Calculated properties

When Ti5Se4 (I4/m) (no spin) is calculated with r2SCAN, the theoretical band gap is 0.00 eV.

We ran r²SCAN+rVV10 on Ga3CuPr (No. 107) and found that its bulk modulus is 94 GPa.

When MgVO3 (P-1) is calculated with r²SCAN+U, the volume is 10.0 Å³/atom. As measured, MgVO3 (Cmmm) has a volume of 13.88 Å³/atom (diffraction).

We ran r²SCAN+rVV10 on CaSe (No. 216) and found that its net magnetic moment is 0.00 μB/atom.

We ran r2SCAN on the BeNiP(1 1 0) surface (No. 216) (non-spin-polarized) (remark: perhaps lowered by a distortion) and found that its surface energy is 1.45 J/m2.

We ran r2SCAN on Zr5Sn3S (P63/mcm) and found that its shear modulus is 75 GPa and its Young's modulus is 187 GPa.

When the Rh3CaP2(4 0 -1) surface (No. 12) is calculated with r2SCAN, the work function is 3.61 eV.

When ordered Hg0.5Zn0.5Te (No. 122) is calculated with r²SCAN+rVV10, the volume is 31.1 Å³/atom.